DFT results

compound; space group; case; experiment; method; remark; result
B₅P₃Sb₂; R3m, #160; -; -; r2SCAN; -; calculated electronic band gap 0.42 eV
CuAu-ordered GaAlAs₂; P-4m2, #115; -2% (001) biaxial strain; -; GFN1-xTB (tight binding); without LO-TO splitting; top zone-centre optical mode 342 cm-1
Hf₂Si₂PBr; P4mm, #99; -; -; PBE; -; calculated electronic band gap 0.00 eV
SiSn; F-43m; -; -; PBEsol; -; "polycrystalline longitudinal sound velocity 4.983 km s⁻¹; v_t (polycrystal) 2.904 km s⁻¹; θ_D from elastic constants 319.8 K"
RuNiSi4; R-3m; -; -; PBEsol; -; "length of lattice vector a 3.862 Å; lattice constant c 19.38 Å; density ρ 5.415 g cm⁻³; avg. NN distance r_NN 2.352 Å"
YCrGe₃; P6₃/mmc, #194; nonmagnetic calculation; -; optB88-vdW; doubtful: it includes the strain energy of another functional's geometry; E − E(FM start) 174.3 meV per Cr atom
GaAl₂BAs₄; Cm, #8; +2.4% uniaxial strain parallel to [100]; -; GFN1-xTB (tight binding); -; "strain energy 3.339 meV atom⁻¹; uniaxial stress (tension positive) 2.251 GPa"
rutile SnO2; P42/mnm; +2.4% shear strain between [001] and [100]; unstrained SnO2 (rutile, P42/mnm): highest zone-centre phonon = 776 cm⁻¹ (single crystal, B2g, Raman); rigid-ion Morse (force field); without LO-TO splitting; top zone-centre optical mode 858 cm-1
Al4PSb3; Pmm2; +2% biaxial strain in the (001) plane; -; WC; -; calculated lowest direct bandgap 0.579 eV
Ti₂SiGe; Pmmm, #47; external pressure of 20 GPa; -; LDA; -; Fermi-level density of states 0.471 states/eV per atom
half-Heusler TiNiGe; -; -; -; r2SCAN; without LO-TO splitting; top zone-centre optical mode 290 cm-1
Ba2SrTi3O9; P4mm; -; -; r2SCAN; -; effective mass of electrons 0.64 m0
Mg₂Hg₂SSeTe₂; P4mm, #99; -; -; rev-vdW-DF2; -; "density ρ 6.895 g cm⁻³; avg. NN distance r_NN 2.747 Å; length of lattice vector a 4.116 Å; lattice constant c 11.60 Å; first-shell ⟨d⟩ at the Hg site 2.868 Å"
MnFeNi₆; P4/mmm, #123; +1% uniaxial strain parallel to [001]; -; MEAM (force field); -; atomic volume 11.3 Å^3/atom
Ga₂Al₂N₃Sb; Pm, #6; -; -; PBEsol; -; density of states within about 0.2 eV of the Fermi energy 0.161 states/eV per atom
K₂Ca₂AsP; P4mm, #99; -; -; PBE; -; "arithmetic mean of the Voigt and Reuss shear moduli 10.91 GPa; polycrystalline Young's modulus (Hill) 28.30 GPa; C11 48.11 GPa; C12 3.63 GPa; C13 16.95 GPa"
PbSi₄C₇; P-6, #174; -0.75% uniaxial strain parallel to [1-100]; -; PBE+D3(BJ); doubtful: the gap is so narrow that the bands may be inverted; hole effective mass m_h* harmonically averaged over directions 0.107 m0
SnC7; R3; -; -; PET-MAD-S 1.6 (machine-learned potential); -; lowest zone-center optical phonon frequency (negative if imaginary) -355.0 cm-1
Pt₃Cd₃SnSb; Pmm2, #25; fixed Pt₃Zn₃SnSb cell; -; PBEsol; -; density of states within about 0.2 eV of the Fermi energy 0.283 states/eV per atom
MgSnSb₂; R3m, #160; -; -; r2SCAN; -; atomic volume 34.8 Å^3/atom
Sr₃HfZr₂O₉; Cmmm, #65; -; -; HSE06@PBE; -; calculated electronic band gap 5.34 eV
CdZnS₂; P3m1, #156; -; -; PET-MAD-S 1.6 (machine-learned potential); -; atomic volume 22.4 Å^3/atom
rhombohedral potassium metaniobate; -; -2% uniaxial strain parallel to [0001]; unstrained KNbO3 (Amm2): static permittivity = 700 (293 K, approximate value); PBE; -; static ε_r 33.0
LaVO₂S; P4/mmm, #123; -; -; PET-OMat-S (machine-learned potential); without LO-TO splitting; top zone-centre optical mode 470 cm-1
RbCoNiF₆; Imma, #74; -; -; r2SCAN; -; largest single-site spin moment (m_max) 3.170 Bohr magnetons
nickel(II) hexachlorostannate(IV); R3, #146; fixed NiSnBr₆ cell; -; rev-vdW-DF2; -; largest single-site spin moment (m_max) 1.440 Bohr magnetons
Ag6ZnSi; Pmm2; +0.75% biaxial strain in the (001) plane; -; PBE; -; "d_max from Zn to its first coordination shell 3.004 Å; ε_zz (z normal to the (001) plane) -0.719 %"
CdAg; Pm-3m, #221; -; -; RPBE; -; "C44 39.20 GPa; ν_H 0.388"
B1 rubidium chloride; -; -3% (001) biaxial strain; unstrained RbCl (Fm-3m): band gap = 8.5 eV; GW (G0W0 from PBE); -; calculated electronic band gap 7.86 eV
caesium cadmium fluoride; Pm-3m, #221; fixed CsMgF₃ cell; -; PBEsol; without LO-TO splitting; top zone-centre optical mode 581 cm-1
zinc-blende aluminium nitride; -; -1% (111) biaxial strain; AlN (F-43m): static permittivity = 8.07 (film, from the ellipsometric dielectric function); PW91; -; static ε_r 8.4
WTaTe4; -; sheet; -; PBEsol; -; density of states within about 0.2 eV of the Fermi energy 0.298 states/eV per atom